Simulation summary

Calculations on Ba₂SrTi₃O₉ (space group P3m1, No. 156) (+2% uniaxial strain along [1-100], other dimensions held) with MACE-MPA-0+D3(BJ) (machine-learned potential) yield a strain-induced change in total energy of 4.080 meV/atom and a σ_uniaxial (tensile > 0) of 4.929 GPa. With DFT-LDA, we obtain for a 2D sheet of Au₂Te₂Se a work function φ of 4.93 eV. Calculations on In4Al2N3Sb3 (space group P3m1) with PET-OMat-S (machine-learned potential) (remark: without LO-TO splitting) yield a top zone-centre optical mode of 695 cm⁻¹. Calculations on L10 AuAg (space group P4/mmm) (+1% biaxial strain in the (100) plane, other dimensions held) with GGA-PBE (remark: without LO-TO splitting) yield a top zone-centre optical mode of 137 cm⁻¹. With GGA-PBEsol, we obtain for TaVO5 (space group P21/m) (-1.5% biaxial strain in the (010) plane) a volume of 12.6 Å3/atom. Experimentally, unstrained TaVO5 (Pnma) has a volume of 16.19 Å³/atom (diffraction). With GGA-PBEsol, we obtain for Cs₂AgSbCl₆ double perovskite (space group Fm3̄m, No. 225) (+3% biaxial strain in the (001) plane, other dimensions held) a strain-induced change in total energy of 9.336 meV/atom and a mean in-plane stress σ_∥ (positive = tensile) of 1.601 GPa. Calculations on Mg (space group Fm3̄m, No. 225) with GGA-PBE yield a DOS near E_F (about ±0.2 eV) of 0.492 states/eV per atom, a ⟨v_F⟩ of 10.96 10⁵ m/s, a polycrystalline shear modulus in the Voigt-Reuss-Hill approximation of 14.42 GPa, a Young's modulus (Voigt–Reuss–Hill average) of 38.09 GPa, an elastic tensor component C11 of 45.09 GPa and an elastic tensor component C12 of 30.74 GPa. As measured, Mg (P63/mmc) has a shear modulus of 16.5 GPa (cast). As measured, Mg (hcp, P63/mmc) has a Young's modulus of 44 GPa. With PBE+U, we obtain for LiTi₂Mn₆O₁₃ (space group R3̄, No. 148) a unit-cell parameter a of 7.859 Å and a unit cell dimension c of 14.37 Å.